DFT results

Q: What does DFT (PBEsol) give for Zr4CN3 [R-3m] (+4.5% [0001]/[1-100] shear strain) (remark: without LO-TO splitting)?
A: The highest-frequency Γ mode without LO–TO splitting is 623 1/cm.

Task: estimate the r2SCAN meta-GGA result for BaTlO6I [P312].
Answer: cell volume per atom 16.8 Å3/atom

Q: What does PET-MAD-S 1.6 (machine-learned potential) give for Cu2InGaTe4 [I-42m] (remark: without LO-TO splitting)?
A: The highest-frequency Γ mode without LO–TO splitting is 211 1/cm.

Q: What does PET-OMat-S+D3(BJ) (machine-learned potential) give for CsK3H4 [I4/mmm]?
A: The bulk elastic modulus is 14 GPa.

Q: What does r2SCAN meta-GGA give for TaIr2 [P2/m]?
A: The theoretical electronic band gap is 0.00 eV.

Task: estimate the DFT-LDA result for Mg3Cd3Zn2O8 [P4mm] (remark: doubtful: it includes the strain energy of another functional's geometry).
Answer: ΔE_f -1.81 eV per atom

Q: What does DFT (PBEsol) give for Ga4NP2Sb [P3m1] (+2% uniaxial strain along [1-100], other dimensions held)?
A: The N(E) within ~0.2 eV of E_F is 0.128 states/eV per atom, the strain energy per atom is 2.472 meV per atom and the uniaxial stress (tension positive) is 2.058 GPa.

Q: What does DFT (PBEsol) give for Ti4CdC2P [P-6m2] (lattice parameters set to Ti4InC2P values)?
A: The N(E) within ~0.2 eV of E_F is 0.631 states/eV per atom.

Task: estimate the GAM result for TlIn4I2Br3 [Imm2].
Answer: ΔE_f -0.78 eV per atom

Q: What does vdW-DF-C09 give for RbHgScF6 [P312] (ε_[11-20] = -2.4%, uniaxial)?
A: The theoretical electronic band gap is 3.66 eV.

Q: What does AM05 give for Cu2Ti [Cmcm]?
A: The N(E) within ~0.2 eV of E_F is 0.550 states/eV per atom.

Task: estimate the mTASK result for Sn2GeSiO8 [C2/m].
Answer: theoretical electronic band gap 3.28 eV

Task: estimate the OFR2 result for AgAl2Te3I [Cm] (remark: doubtful).
Answer: m_e* 0.30 m0

Q: What does r²SCAN+rVV10 give for BeZn3S3Te [P3m1]?
A: The cell volume per atom is 20.2 Å3/atom.

Task: estimate the SevenNet-l3i5 (machine-learned potential) result for Ti2PtNiAl2 [P-6m2] (remark: without LO-TO splitting).
Answer: highest-frequency Γ mode without LO–TO splitting 299 1/cm

Task: estimate the HSE06 hybrid DFT result for wurtzite CdS [P63mc] (-2.25% uniaxial strain along [1-100]) (remark: without LO-TO splitting).
Answer: highest-frequency Γ mode without LO–TO splitting 298 1/cm
When CdS (F-43m) is measured, the highest zone-centre phonon is 246 cm⁻¹ (film, 4.1 nm, 100 K, in situ resonant Raman).